Simulation summary

Compound; Space group; Case; lab value; Functional; Remark; Result
Cu2O; Pn-3m; Cd substituting for Cu, 1 in 16; undoped Cu2O (cuprite, Pn-3m): band gap = 2.17 eV (single crystal, 1.2 K, optical absorption); r²SCAN; -; "calculated widest DOS gap near the Fermi level E_F 0.518 eV; calculated energy gap between occupied and unoccupied states 0.000 eV"
SiO₂; Cm, monoclinic; -; SiO2 (amorphous, fused silica): band gap = 9.0 eV (298 K); TPSS; -; "calculated widest DOS gap near the Fermi level E_F 5.827 eV; calculated energy gap between occupied and unoccupied states 5.827 eV"
Al4B24CN27; P1; -; -; HSE; doubtful; calculated widest DOS gap near the Fermi level E_F 2.507 eV
Ge₂SSe; -; neutral Se_Ge (next to 2 S and 1 Se) in a sheet, 32 atoms/cell; -; HSEsol; -; "calculated widest DOS gap near the Fermi level E_F 0.860 eV; calculated energy gap between occupied and unoccupied states 0.860 eV"